* Hg2Mg6S7Se (P3m1): MACE-MPA-0 (machine-learned potential) E_form -1.08 eV/atom
* Pb7SnS6Se2 (C2/m): HSE06 hybrid DFT E_form -0.53 eV/atom
* Ti3VC2P2 (P-3m1): r2SCAN meta-GGA E_form -1.08 eV/atom
* MgScPd2 (Cmmm): r2SCAN meta-GGA E_form -0.83 eV/atom
* AuS2Cl (C2221): SCAN+rVV10 E_form -0.26 eV/atom
* LaYH2I4 (C2/m): r2SCAN+D3(BJ) E_form -1.64 eV/atom
* Sc2PdCu (Fm-3m): vdW-DF3-opt1 E_form -0.62 eV/atom
* Sc2O3 (R-3c): AM05 (remark: doubtful: it includes the strain energy of another functional's geometry) E_form -3.51 eV/atom [lab value: Sc2O3 (Ia-3): formation enthalpy = -1908 kJ/mol, or -3.956 eV/atom (298 K, Kubaschewski thermochemical tables)]
* AuCu5Sn2 (Pmm2): TPSS (remark: doubtful: it includes the strain energy of another functional's geometry) E_form -0.04 eV/atom
* LiCdPS4 (I-4): TPSS (remark: doubtful: it includes the strain energy of another functional's geometry) E_form -0.63 eV/atom
* C6F4I2 (P21/c): DFT-LDA (remark: doubtful: it includes the strain energy of another functional's geometry) E_form -0.58 eV/atom
* MgCdZn4O6 (Cm): DFT (PBEsol) E_form -1.61 eV/atom
* Au2SiSTe2 (I4mm): DFT (PBEsol) E_form 0.04 eV/atom
* Ru7RhNi2 (P3m1): TM (remark: doubtful: it includes the strain energy of another functional's geometry) E_form 0.07 eV/atom
* LaZn3O4 (Pm-3n): HSE06 hybrid DFT E_form -1.69 eV/atom
* Mg2C3 (Pnnm): MACE-MPA-0 (machine-learned potential) E_form 0.13 eV/atom [lab value: formation enthalpy = 79.5 kJ/mol, or 0.165 eV/atom (298 K)]